orthorhombic CeRu2BP (Cmcm, orthorhombic)
functional: HISS
computed E_gap: 0.00 eV

rhombohedral Pb4SrTe5 (lead strontium telluride) (R-3m, rhombohedral)
functional: MVS
computed E_gap: 1.59 eV

orthorhombic Ta-Ni compound TaNi3 (Pmmn, orthorhombic), under uniaxial strain of -1% in the [100] direction
functional: mBEEF
computed E_gap: 0.00 eV

trigonal Hg3SSe2 (P3m1, trigonal), under uniaxial strain of -1% in the [0001] direction
functional: CAM-B3LYP
computed E_gap: 2.26 eV

trigonal TaPtSe4 (tantalum platinum selenide) (P-3m1, trigonal)
functional: DFT (LDA)
computed E_gap: 0.00 eV

Ta2NbS6 (P-31m), on the lattice of Ta2CrS6
functional: MS0
computed E_gap: 0.00 eV

trigonal Nb3Co2NiSi3 (niobium cobalt nickel silicide) (P3m1, trigonal), under uniaxial strain of +2% in the [0001] direction
functional: DFT (r2SCAN)
computed E_gap: 0.00 eV

rhombohedral Sn2SiGe2 (R3m, rhombohedral), (0001) plane strained biaxially by -2.4%
functional: TM
computed E_gap: 0.00 eV

Al8C2S7O (Cm), +1.5% biaxial strain in the (010) plane, other dimensions held
functional: hybrid DFT (HSE06)
computed E_gap: 3.08 eV

WS2 (P-6m2), at 1 GPa
functional: HSE06+D3
computed E_gap: 1.65 eV
experiment: WS2 (P-6m2): optical gap = 1.97 eV (film, 1 layer, optical absorption edge)

corundum-type In2O3 (R-3c), +6.75% shear strain between [1-100] and [11-20]
functional: DD-RSH-CAM
computed E_gap: 3.46 eV
experiment: unstrained In2O3 (corundum (α), R-3c): optical gap = 3.7 eV

orthorhombic lanthanum bromide (Cmcm, orthorhombic), fixed NdBr3 cell
functional: r2SCAN+D3(BJ)
computed E_gap: 3.04 eV
experiment: unstrained LaBr3 (P63/m): band gap = 5.9 eV

monoclinic FeNiSe4 (iron nickel selenide) (P2_1/c, monoclinic)
functional: hybrid DFT (HSE06)
remark: doubtful
computed E_gap: 0.84 eV

trigonal InBi4Se7 (indium bismuth selenide) (P-3m1, trigonal), (0001) plane strained biaxially by +1%
functional: DFT (LDA)
computed E_gap: 0.00 eV

BeHg3S4 (P-43m), +2.4% biaxial strain in the (001) plane
functional: AM05
computed E_gap: 0.36 eV

GaB3N2P2, free-standing 2D crystal, +1% in-plane uniaxial strain perpendicular to the shortest lattice vector
functional: GW (G₀W₀@r2SCAN)
computed E_gap: 3.29 eV

Mg4ZrScFe2Rh8 (I4/mmm)
functional: DFT-PBEsol
computed E_gap: 0.00 eV

SrZnSi (P-6m2)
functional: HISS
computed E_gap: 0.00 eV

WMo2ReS8, sheet, +2% uniaxial strain along a shortest lattice vector
functional: GFN1-xTB (tight binding)
computed E_gap: 0.00 eV

tetragonal UCu2Si2 (uranium copper silicide) (P4/nmm, tetragonal), (100) biaxial strain, ε∥ = +3%, ε⊥ = 0
functional: DFT-PBEsol
computed E_gap: 0.00 eV
experiment: unstrained UCu2Si2 (I4/mmm): band gap = 0 eV (a metal, no gap)

PbMg4S3Se2 (I4mm), on the lattice of PbCd4S3Se2
functional: DFT (r2SCAN)
computed E_gap: 0.89 eV

cubic Cr-Zn compound CrZn12 (Im-3, cubic)
functional: DFT (LDA)
remark: not the ground state
computed E_gap: 0.00 eV

V2GaC (P63/mmc)
functional: HSE12
computed E_gap: 0.00 eV

Ta2MoWSi2C6 (Cm), +2.4% biaxial strain in the (001) plane
functional: hybrid DFT (HSE06)
computed E_gap: 0.00 eV